Simulation summary

1. WMoSTe$_{3}$ (space group P3m1, no. 156), uniaxial strain ∥ [11$\bar{2}$0]: +2%, transverse dimensions constant: mBJ computed smallest direct gap 0.688 eV
2. Y$_{6}$ScGaN$_{8}$ (space group C2/m, no. 12), under uniaxial strain of +1.5% in the [010] direction: GGA-PBE computed smallest direct gap 0.624 eV
3. β-silicon tetrabromide, pressure: 1.5 GPa: rev-vdW-DF2 computed smallest direct gap 3.859 eV
4. HfSSe (space group P2/m, no. 10): B3LYP computed smallest direct gap 1.982 eV
5. K$_{2}$ClBr (space group R$\bar{3}$m, no. 166), biaxial ε$_{∥}$ = +0.8%, (0001) plane: GGA-PBEsol computed smallest direct gap 4.330 eV
6. HfGeO$_{4}$ (hafnium germanate) (space group I4$_{1}$/a, no. 88): r²SCAN computed smallest direct gap 5.063 eV
7. SnSiO$_{4}$ (space group P2$_{1}$/c, no. 14), pressure: 4 GPa: HSE06@PBE computed smallest direct gap 4.167 eV
8. Li$_{2}$GeO$_{3}$ (lithium metagermanate) (space group Cmc2$_{1}$, no. 36), (010) biaxial strain, ε$_{∥}$ = +1%, ε$_{⊥}$ = 0: GGA-PBE computed smallest direct gap 3.685 eV [measured: unstrained Li2GeO3 (Cmc21): optical gap 6.0 eV]
9. cubic barium titanate (space group Pm$\bar{3}$m, no. 221), shear strain of +2.4% between the [001] and [110] directions: GGA-PBE computed smallest direct gap 1.771 eV [measured: unstrained BaTiO3 (Pm-3m): band gap 3.41 eV (thermal gap from high-temperature equilibrium conductivity (above 600 C), conductivity minimum vs PO2)]
10. BeGeP2 (space group I-42d), +3% uniaxial strain along [001], other dimensions held: RPBE computed smallest direct gap 1.467 eV
11. Mg$_{4}$GeSiO$_{8}$ (space group I$\bar{4}$, no. 82): HSE computed smallest direct gap 5.336 eV
12. InGa$_{3}$Te$_{4}$ (space group P3m1, no. 156), under uniaxial strain of +0.5% in the [1$\bar{1}$00] direction: HSE06@PBE computed smallest direct gap 0.748 eV
13. CdCl$_{2}$ (cadmium chloride) (space group R$\bar{3}$m, no. 166), under uniaxial strain of +2% in the [11$\bar{2}$0] direction: PBE+D3(BJ) computed smallest direct gap 3.538 eV [measured: unstrained CdCl2 (R-3m): band gap 6.4 eV (single crystal, near-normal-incidence reflectance)]
14. K$_{3}$TaO$_{8}$ (space group I$\bar{4}$2m, no. 121): HSE06@PBE computed smallest direct gap 5.764 eV
15. MgZn$_{3}$O$_{4}$ (space group I$\bar{4}$2m, no. 121), biaxial ε$_{∥}$ = -1.5%, (001) plane: GGA-PBE computed smallest direct gap 1.270 eV [measured: Mg0.25Zn0.75O (alloy, wurtzite, P63mc): band gap 3.8 eV (film, 300 K, optical absorption)]
16. Cd$_{2}$SSe (space group R3m, no. 160): DFT-LDA computed smallest direct gap 0.341 eV